[LDA] Pt2ZnSi2 (C2/m), (110) surface, 16.5 Å film (remark: doubtful: it includes the strain energy of another functional's geometry): surface formation energy = 1.58 J m-2
[r2SCAN] Hf2TiCu4Si4 (Immm, No. 71): cell volume per atom = 14.2 Å3/atom
[BEEF-vdW] SrAsH(1 1 0) surface (P21/m, No. 11), 12.6 Å thick layer: valence band maximum below the vacuum level = 3.88 eV
[HSE06] MgCd2S3 (Cmc21, No. 36): calculated direct gap Eg,dir = 2.927 eV
[r2SCAN+rVV10] tetragonal Sr2FeReO6(1 0 0) surface, 5.5 Å thick layer: valence band maximum below the vacuum level = 3.97 eV
[r2SCAN] Ti2Ta2C3(0 0 1) surface (C2/m, No. 12), 10.4 Å thick layer: average nearest-neighbour interatomic distance = 2.101 Å, film thickness t from the outermost nuclear positions = 8.763 Å, minimum nearest-neighbour distance = 2.049 Å
[r2SCAN] ordered IrRhZnAl0.75In0.25 (P-42m, No. 111): bulk modulus = 216 GPa
[PBEsol] L21 YAu2In: cell volume per atom = 20.4 Å3/atom; vs measured: volume = 20.58 Å³/atom (diffraction)
[PBEsol] ScIn5Sb2Te4 (P1, No. 1): ΔHf = -0.34 eV atom⁻¹
[rev-vdW-DF2] Sb2As2Te3 (Pm, No. 6): average nearest-neighbor distance around Sb (CN = 3) = 2.900 Å, average nearest-neighbor distance around As (CN = 3) = 2.832 Å
[r2SCAN+rVV10] Ba2SrSb2(10-11) surface (P-3m1, No. 164), 12.3 Å thick layer: valence band maximum below the vacuum level = 2.81 eV
[r2SCAN] Cd5ZnS4Se2 (Pmm2, No. 25): electron band mass = 0.14 m_e
[r2SCAN] HfZr3S6 (C2/m), Se substituting for S (site 2 of 2), 1 in 18 (remark: doubtful: the cells may differ in a second way, such as a distortion that only some of them made, so their differences needn't come from the stated change): electronic DOS in a window of about ±0.4 eV centered on the Fermi energy = 0.337 states/eV per atom
[PBEsol+DMFT] Fe6Co2PtNi (P4mm, No. 99): max. long-lived d moment (PM state) = 2.602 μ_B, instantaneous d-shell moment (maximum over sites) = 2.815 μ_B
[r2SCAN+SOC] Ca5Pd4Au (P4/mmm, No. 123), neutral Ca vacancy (site 2 of 3), 40 atoms per supercell: electronic DOS in a window of about ±0.4 eV centered on the Fermi energy = 0.354 states/eV per atom
[r2SCAN] Y6SiSe3S2 (C2/m, No. 12): lattice parameter a = 6.953 Å, unit-cell edge length b = 12.04 Å, lattice parameter c = 7.066 Å, density ρ = 5.125 g/cm^3, average nearest-neighbour interatomic distance = 2.806 Å, β (conventional cell) = 109.1 °
[PBEsol] Nb3In(1 1 0) surface (P4/mmm, No. 123), 12.0 Å thick layer: surface formation energy = 1.99 J m-2
[HSE06] Ca3V2O8 (R-3m, No. 166): calculated band gap = 5.14 eV; vs measured: Ca3V2O8 (R3c): optical gap = 3.5 eV (fundamental absorption boundary, optical absorption)
[r2SCAN-L] LiCaGaF6 (P312, No. 149): electron band mass = 0.63 m_e
[HISS] FeRu3Co2Ni2 (Fmm2, No. 42): electronic DOS in a window of about ±0.4 eV centered on the Fermi energy = 0.353 states/eV per atom, spin polarisation of the electronic states near the Fermi level = -14.99 %, highest spin magnetic moment among all atomic sites = 3.278 μ_B
[LDA] GaAl2B2N5 (Imm2, No. 44), Zn at the Ga position, 1 out of 5 (remark: doubtful: the moment doesn't fit the electron count, so bands are partly filled on this k-mesh): M_tot per cell = 0.778 μ_B, highest spin magnetic moment among all atomic sites = 0.096 μ_B
[r2SCAN+SOC] Sc2PtSn(0 1 0) surface (P21/m, No. 11), 8.8 Å thick layer: electronic DOS in a window of about ±0.2 eV centered on the Fermi energy = 0.462 states/eV per atom
[PBEsol] SrSb2(0 1 0) surface (P21/m, No. 11), 10.8 Å thick layer: electron work function = 3.73 eV
[vdW-DF-cx] Ca2Ga2Al5 (P4/mmm, No. 123): electronic DOS in a window of about ±0.4 eV centered on the Fermi energy = 0.331 states/eV per atom